Simulation summary

Formula  Symmetry  System  Method  Result  expt.
NiPtAl2  P4/mmm, tetragonal  uniaxial [001] strain of -0.8%  DFT (PBEsol)  density of states within about 0.2 eV of the Fermi level 0.407 states/eV per atom; mean Fermi velocity 6.740 10⁵ m/s  -
Sn3TaC  Pm-3m  -  LDA+SOC  density of states within about 0.2 eV of the Fermi level 0.818 states/eV per atom  -
PtIn4  Pm-3m, cubic  in the CoIn4 lattice  hybrid DFT (HSE06)  density of states within about 0.2 eV of the Fermi level 0.341 states/eV per atom  -
In2GaAs2Sb  P3m1, trigonal  uniaxial [0001] strain of +1.6%  hybrid DFT (HSE06)  density of states within about 0.2 eV of the Fermi level 0.037 states/eV per atom  -
titanium monoselenide  P-6m2, hexagonal  -  DFT (r2SCAN)  density of states within about 0.2 eV of the Fermi level 0.197 states/eV per atom; mean Fermi velocity 2.376 10⁵ m/s  -
TaAlRu4  F-43m  -  DFT (PBEsol)  density of states within about 0.2 eV of the Fermi level 1.095 states/eV per atom; shear modulus (Hill average) 56.83 GPa; Young's modulus (Hill average) 159.0 GPa; elastic constant C11 307.1 GPa; elastic constant C12 239.0 GPa; elastic constant C44 80.10 GPa  -
NbW3  P4/mmm, tetragonal  -  DFT-LDA  density of states within about 0.2 eV of the Fermi level 0.387 states/eV per atom; mean Fermi velocity 8.188 10⁵ m/s  -
TaTiSn2C4  P3m1, trigonal  -  optB86b-vdW  density of states within about 0.2 eV of the Fermi level 0.221 states/eV per atom  -
HfZrCO  R3m, rhombohedral  -  HSEsol+SOC  density of states within about 0.2 eV of the Fermi level 0.064 states/eV per atom  -
MoAuZn  P4mm, tetragonal  -  MS1  density of states within about 0.2 eV of the Fermi level 0.601 states/eV per atom  -
WMoTiC3  P-6  -  DFT (PBEsol)  density of states within about 0.2 eV of the Fermi level 0.708 states/eV per atom; shear modulus (Hill average) 179.7 GPa; Young's modulus (Hill average) 454.2 GPa; elastic constant C11 523.9 GPa; elastic constant C12 202.7 GPa; elastic constant C13 165.4 GPa  -
CuIn2  Fm-3m, cubic  -  DFT (r2SCAN)  density of states within about 0.2 eV of the Fermi level 0.321 states/eV per atom; mean Fermi velocity 13.24 10⁵ m/s; Drude plasma energy (mean over directions) 8.560 eV; resistivity times mean free path, ρλ (mean over directions) 9.106 10⁻¹⁶ Ω m²  -
C15 NbCo2  -  +3% biaxial strain parallel to (001)  SCAN  density of states within about 0.2 eV of the Fermi level 1.556 states/eV per atom  -
full-Heusler MnCo2Ge  -  -  optB88-vdW+SOC  density of states within about 0.2 eV of the Fermi level 0.306 states/eV per atom; largest spin moment on one atom 2.996 μB; largest orbital moment on one atom, in size 0.029 μB  ordered moment = 3.25 μB (for Mn, XMCD)
NbTa2  Fd-3m, cubic  in the ZrTa2 lattice  DFT (r2SCAN)  density of states within about 0.2 eV of the Fermi level 1.492 states/eV per atom; Drude plasma energy (mean over directions) 3.208 eV; resistivity times mean free path, ρλ (mean over directions) 11.42 10⁻¹⁶ Ω m²  -
YNbGe  P4/nmm, tetragonal  -  hybrid DFT (HSE06)  density of states within about 0.2 eV of the Fermi level 0.892 states/eV per atom  -